Simulation summary

InAl2Sb2As [P3m1, No. 156]
functional: PBE+D4
calculated Eg^dir: 0.321 eV

ordered In0.25Ga0.75S [P3m1, No. 156]
functional: HSE06@PBE
calculated Eg^dir: 2.180 eV

ZnSnO2 [P2_1/m, No. 11]
functional: r2SCAN+rVV10
electron effective mass m*: 0.37 m_e

ScInGa2O6 [Cm]
functional: GGA-PBE
shortest center-to-vertex distance in the O coordination polyhedron: 1.904 angstrom
distance from oxygen to the furthest atom in its first coordination sphere: 2.231 angstrom

HgCdSeTe [Pmm2]
functional: PBE+D3
lowest zone-centre optic mode frequency (negative when imaginary): 15.86 cm-1

BaLaCo2O6 [P4/mmm, No. 123]
functional: GGA-PBEsol
density of states within about 0.2 eV of the Fermi energy: 0.812 states/eV per atom
spin polarization P close to the Fermi level: -77.89 %

HfN [P6_3/mmc, No. 194]
functional: PET-OMAD-S (machine-learned potential)
remark: without LO-TO splitting
maximum zone-center phonon frequency (no LO-TO splitting): 634 cm-1

MoTe2, two-dimensional crystal, biaxial strain ε∥ = +1.5%
functional: GGA-PBE
remark: doubtful
density of states within about 0.2 eV of the Fermi energy: 0.206 states/eV per atom

TiTaMo6 [P4/mmm, No. 123], +1% [100] uniaxial strain
functional: EAM (force field)
volume: 16 Å³ per atom

ordered MoS0.25Se1.75 [P3m1, No. 156], (0001)-plane biaxial strain: +2%, cell clamped out of plane
functional: r2SCAN+D3(BJ)
calculated Eg^dir: 0.812 eV

CuFe2S4 [Fd-3m, No. 227], external pressure of 1.5 GPa
functional: r²SCAN
remark: doubtful: two programs disagree under PBEsol
max. atomic spin moment ms: 1.586 μB

Zr3Ta2 [P3m1, No. 156]
functional: PET-OMAD-S (machine-learned potential)
lowest zone-centre optic mode frequency (negative when imaginary): -36.09 cm-1

Rb2Ni3S4 [Fmmm, No. 69], -2.25% [010] uniaxial strain
functional: GGA-PBEsol
energy difference ΔE with respect to the unstrained lattice: 2.196 meV/atom
stress along the uniaxial loading direction (positive for tension): -1.430 GPa

Na [Im-3m]
functional: GGA-PBE
density of states within about 0.2 eV of the Fermi energy: 0.468 states/eV per atom
mean magnitude of the group velocity on the Fermi surface: 10.50 10⁵ m/s

ZnBi2Te4, two-dimensional crystal, biaxial strain ε∥ = +3.6%
functional: DFT-LDA
remark: doubtful
hole eff. mass (directional harmonic avg.): 0.358 m_e

tetragonal CsO2, (001) plane strained biaxially by -2%
functional: DFT-LDA
density of states within about 0.2 eV of the Fermi energy: 2.069 states/eV per atom
mean magnitude of the group velocity on the Fermi surface: 1.127 10⁵ m/s
energy difference ΔE with respect to the unstrained lattice: 4.537 meV/atom
avg. in-plane stress (+ = tension): -1.888 GPa

alpha-quartz GeO2 [P3_221, No. 154]
functional: PBE0
calculated Eg^dir: 6.142 eV
measured: band gap = 6.6 eV (hexagonal, quartz type)

ZrNi [R-3m, No. 166], external pressure of 7.5 GPa
functional: MS2
calculated energy band gap: 0.0 eV
measured: ZrNi (CrB type, Cmcm) at ambient pressure: band gap = 0 eV (a metal, no gap)

LaIr3Ge2 [P6/mmm, No. 191]
functional: GGA-PBE
density of states within about 0.2 eV of the Fermi energy: 0.340 states/eV per atom

ordered Hf0.5Ti0.5O2 [Pmn2_1, No. 31]
functional: GGA-PBE
enthalpy of formation: -3.3 eV/atom
measured: Hf0.5Ti0.5O2 (orthorhombic alpha-PbO2 type, disordered, Pbcn): formation enthalpy = -3.513 eV/atom (powder, 298 K, oxide-melt solution calorimetry with tabulated oxide enthalpies)

CsCl-type NbRu
functional: GGA-PBEsol
a: 3.137 angstrom
volumetric mass density: 10.43 g/cm3
⟨dNN⟩: 2.717 angstrom
minimum nearest-neighbour distance for Ru: 2.717 angstrom
measured: a = 3.184 Å (diffraction)

RuCoCu4Al6 [P2/m, No. 10], external pressure of 4.5 GPa
functional: PW91
density of states within about 0.4 eV of the Fermi energy: 0.434 states/eV per atom

ordered HfS0.5SeTe0.5 [Cm, No. 8], -1.2% [001] uniaxial strain
functional: PBE+D3(BJ)
a: 25.70 angstrom
b lattice parameter: 3.740 angstrom
lattice parameter c: 6.375 angstrom
volumetric mass density: 7.509 g/cm3
⟨dNN⟩: 2.648 angstrom
shortest center-to-vertex distance in the S coordination polyhedron: 2.529 angstrom

Tl6NbAsSe8 [P-43m, No. 215]
functional: PET-OMAD-S (machine-learned potential)
volume: 29 Å³ per atom

TiO2 [P3221]
functional: GGA-PBE
E − E(P3121): 0.02 meV/atom

GeSi3 [P3m1]
functional: BLYP
volume: 22 Å³ per atom

Ga3PAs2 [I-4m2, No. 119], fixed Al3PAs2 cell
functional: GGA-PBEsol
electron effective mass m*: 0.05 m_e

ZrV [Cmmm, No. 65]
functional: WC
remark: not the ground state
density of states within about 0.2 eV of the Fermi energy: 1.774 states/eV per atom
mean magnitude of the group velocity on the Fermi surface: 3.317 10⁵ m/s
spin polarization P close to the Fermi level: -7.74 %
max. atomic spin moment ms: 0.718 μB

α-quartz SiO2, (0001)-plane biaxial strain: +1%, cell clamped out of plane
functional: HSE06@PBE
calculated energy band gap: 7.6 eV
measured: unstrained SiO2 (quartz, P3121): band gap = 9.0 eV (approximate)

PbSiSe3 [R3m, No. 160]
functional: LDA (VWN)
density of states within about 0.2 eV of the Fermi energy: 0.246 states/eV per atom

ordered CdS0.5Se0.5 [P4/mmm, No. 123]
functional: GGA-PBEsol
volumetric mass density: 6.599 g/cm3
⟨dNN⟩: 2.763 angstrom
a: 3.908 angstrom
lattice parameter c: 5.533 angstrom
average distance from the Cd site to its 6 nearest neighbors: 2.765 angstrom

Hf4CN2 [I-4m2], -2.25% uniaxial strain along [110]
functional: GGA-PBE
⟨ε⊥⟩: 0.699 %